Simulation summary

HSE06@PBE gives 6H-SiC a calculated smallest direct gap of 4.187 eV. When SiC (3C, F-43m) is measured, the smallest direct gap is 5.8 eV (X5v-X1c critical point transition, assigned with band calculation, reflectivity).
PBE+D3(BJ) predicts that cubic KI (No. 225) has a Poisson's ratio (Hill average) of 0.287, a longitudinal speed of sound in a polycrystal of 2.606 km/s, a transverse speed of sound in a polycrystal of 1.423 km/s and an elastic Debye temperature of 135.0 K. In the lab, it shows a Poisson's ratio of 0.3, a longitudinal speed of sound of 2.57 km/s (298 K), a transverse speed of sound of 1.371 km/s (NaCl structure, polycrystal, derived from elastic constants and density, VRH average) and a Debye temperature of 132 K (rocksalt, calorimetric, low-temperature limit).
PBE gives tetragonal Al$_{2}$PtRh (No. 123) an elastic constant C44 of 90.02 GPa.
r2SCAN+D3(BJ) gives InGa3Se4 (Cm) (+1.6% biaxial strain in the (100) plane) an electron effective mass of 0.12 electron masses.
rSCAN gives LaGaAl2Sb4 (Cm) a density of states within about 0.2 eV of the Fermi level of 0.062 states/eV per atom.
PBE predicts that rhombohedral TiYO$_{3}$ (No. 167) has a density of states within about 0.2 eV of the Fermi level of 0.355 states/eV per atom, a spin polarisation near the Fermi level of 92.11 % and a largest spin moment on one atom of 0.626 μB. When TiYO3 (Pnma) is measured, the ordered moment is 0.77 μB (powder, for Ti, low temperature, neutron diffraction).
PBEsol gives orthorhombic Ta$_{2}$O$_{5}$ (No. 59) ((010) plane strained biaxially by -1.5%, remaining dimensions unchanged) an electron effective mass of 0.40 electron masses.
LDA gives tetragonal ordered Hf$_{0.75}$Zr$_{0.25}$O$_{2}$ (No. 115) (under biaxial strain of +2.4% in the (001) plane) an energy relative to the unstrained cell of 23.33 meV/atom and a mean in-plane stress, positive in tension of 14.12 GPa.
rSCAN predicts that tetragonal ordered InP$_{0.5}$As$_{0.5}$ (No. 115) has a lowest optical phonon at the zone centre (negative if imaginary) of 56.68 cm⁻¹.
PBEsol predicts that monoclinic ordered Mg$_{0.5}$Zn$_{0.5}$S$_{0.25}$Te$_{0.75}$ (No. 6) (under biaxial strain of +1.6% in the (001) plane) has a volume of 28.5 Å³ per atom.
r2SCAN predicts that a sheet of PtTiSe$_{2}$Te$_{2}$ (uniaxial strain of +1% parallel to the shortest primitive vector) has a lattice constant a of 3.782 Å, a lattice constant b of 6.257 Å, a mean distance to the nearest neighbour of 2.577 Å, a height between the outermost atoms of 3.436 Å, a shortest distance from Ti to its first shell of neighbours of 2.510 Å and a longest distance from Ti to its first shell of neighbours of 3.326 Å.
PBE predicts that SiO2 (P6422) (+3% biaxial strain in the (0001) plane) has a lowest optical phonon at the zone centre (negative if imaginary) of 54.56 cm⁻¹.
PBE gives BeZnO2 (P3m1) (+0.75% biaxial strain in the (0001) plane) a lattice constant a of 2.994 Å, a lattice constant c of 4.994 Å, a density of 4.559 g/cm³, a mean distance to the nearest neighbour of 1.736 Å, a shortest distance from Be to its first shell of neighbours of 1.594 Å and a longest distance from Be to its first shell of neighbours of 1.806 Å.
PET-MAD-S 1.6 (machine-learned potential) predicts that hexagonal HfSiC$_{2}$ (No. 186) (remark: without LO-TO splitting) has a highest zone-center phonon of 891 cm⁻¹.
PBE predicts that FeCo2 (P-3m1) has a lattice constant a of 2.509 Å, a lattice constant c of 6.176 Å, a density of 8.570 g/cm³ and a mean distance to the nearest neighbour of 2.479 Å.
PBEsol predicts that monoclinic NbV$_{3}$Li$_{3}$O$_{8}$ (No. 12) (under biaxial strain of -3% in the (001) plane) has a volume of 9.1 Å³ per atom.
PBEsol gives zinc blende ZnS ((001) plane strained biaxially by +3%, remaining dimensions unchanged) an energy relative to the unstrained cell of 17.54 meV/atom and a mean in-plane stress, positive in tension of 4.559 GPa.
PBEsol predicts that MnFeIn4O8 (F-43m) (remark: not the ground state) has a volume of 13.0 Å³ per atom.
SevenNet-l3i5 (machine-learned potential) predicts that tetragonal MnO$_{2}$ (No. 102) has a volume of 9.7 Å³ per atom. Experiment gives MnO2 (P42/mnm) a volume of 9.24 Å³/atom (diffraction).
LDA predicts that orthorhombic Ag$_{2}$H$_{2}$PCl (No. 38) (at 12 gigapascals) has a volume of 11.8 Å³ per atom.
PBEsol gives tetragonal FeCrV$_{2}$ (No. 123) a lattice constant a of 2.849 Å, a lattice constant c of 5.704 Å, a density of 7.522 g/cm³ and a mean distance to the nearest neighbour of 2.464 Å.
MACE-MPA-0+D3(BJ) (machine-learned potential) gives rhombohedral HfAl$_{2}$CaO$_{6}$ (No. 155) a volume of 9.9 Å³ per atom.
LDA (VWN) gives tetragonal Ti$_{2}$ZrN$_{3}$ (No. 139) a density of states within about 0.2 eV of the Fermi level of 0.382 states/eV per atom.
PBE predicts that tetragonal Ru$_{2}$PbSrO$_{6}$ (No. 121) has a formation energy of -1.39 eV per atom.
PET-OMat-S (machine-learned potential) predicts that cubic Cu (No. 225) has a volume of 11.8 Å³ per atom. Experiment gives Cu (Fm-3m) a volume of 11.83 Å³/atom (diffraction).
r2SCAN+rVV10 gives cubic CuPb$_{2}$TeO$_{6}$ (No. 225) (remark: doubtful: a missing or small moment may come from starting with too little spin, or none) a density of states within about 0.2 eV of the Fermi level of 0.303 states/eV per atom.
LDA gives hexagonal Pd$_{3}$Ru (No. 187) (at 2 gigapascals) a lattice constant a of 2.681 Å, a lattice constant c of 17.68 Å, a density of 12.68 g/cm³, a mean distance to the nearest neighbour of 2.662 Å and a mean distance from the Ru site to its 12 nearest neighbours of 2.671 Å.
Stillinger-Weber (force field) predicts that CdHgSTe (P3m1) (-0.8% biaxial strain in the (0001) plane) has a volume of 28.8 Å³ per atom.
PBE+U gives monoclinic NiLa$_{4}$O$_{7}$ (No. 12) a volume of 15.5 Å³ per atom.
SevenNet-0 (machine-learned potential) gives monoclinic Re$_{2}$NbMo (No. 12) a bulk modulus of 295 GPa.
r2SCAN+rVV10 predicts that rhombohedral Al$_{3}$PtRu$_{4}$Ti$_{2}$ (No. 160) (uniaxially strained by +3% along [0001], zero transverse strain) has a density of states within about 0.2 eV of the Fermi level of 0.337 states/eV per atom, an energy relative to the unstrained cell of 13.65 meV/atom and a uniaxial stress, positive in tension of 10.28 GPa.
PBE predicts that tetragonal NbP (No. 109) has a shear modulus (Hill average) of 109.2 GPa, a Young's modulus (Hill average) of 274.5 GPa, an elastic constant C11 of 326.4 GPa, an elastic constant C12 of 151.0 GPa, an elastic constant C13 of 123.0 GPa and an elastic constant C33 of 263.4 GPa. Measurements on it find a C11 of 350 GPa (tetragonal non-centrosymmetric, single crystal, 77 K, ultrasound pulse-echo) and a C33 of 280 GPa (tetragonal, 1.8 K, ultrasound pulse-echo with density).